Calculated properties

LaHg3Al (I4mm, No. 107) by r²SCAN => volume 24.1 Å³ per atom
LaYCu2O2Te2 (P4mm) by GGA-PBEsol (remark: doubtful) => electron effective mass 1.43 electron masses
Ni2CuAl (I-4m2) by HSE (remark: doubtful: it includes the strain energy of another functional's geometry) => formation energy -0.30 eV per atom; vs experiment: Ni2CuAl (alloy, Pm-3m): formation enthalpy = -155.6 kJ/mol (high-temperature direct reaction calorimetry)
SO3 (P21/c, No. 14) by PBE0-1/3 => calculated smallest direct gap 9.323 eV
TlCu2Bi (Pmmn) by GGA-PBEsol => density of states within about 0.2 eV of the Fermi level 0.364 states/eV per atom, shear modulus (Hill average) 30.33 GPa, Young's modulus (Hill average) 80.45 GPa, Poisson's ratio (Hill average) 0.326, longitudinal speed of sound in a polycrystal 3.241 km/s, transverse speed of sound in a polycrystal 1.646 km/s
BaSr3O4 (Pm-3m, No. 221), under 4 GPa by GLLB-SC => calculated smallest direct gap 5.226 eV
Ti4Ni4In2BiSb (I-4, No. 82) by HSE => lattice constant a 5.913 Å, lattice constant c 11.85 Å, density 7.908 g/cm³, mean distance to the nearest neighbour 2.537 Å
Zr2Ag3Ge (Pmm2, No. 25), using the Zr2Zn3Ge cell parameters by r²SCAN => density of states within about 0.2 eV of the Fermi level 0.604 states/eV per atom
NaGeP (R3m, No. 160) by GGA-PBEsol => static dielectric constant 14.4
MgY2Ag (P4/mmm, No. 123) by GGA-PBEsol => phonon-limited resistivity at 300 K 51.6 μΩ cm
CsRbBr2 (P-3m1, No. 164), (2,2) superlattice by WC => volume 43.3 Å³ per atom
NaSr2InI2Br4 (P1, No. 1) by GGA-PBEsol (remark: without LO-TO splitting) => highest zone-center phonon 145 cm⁻¹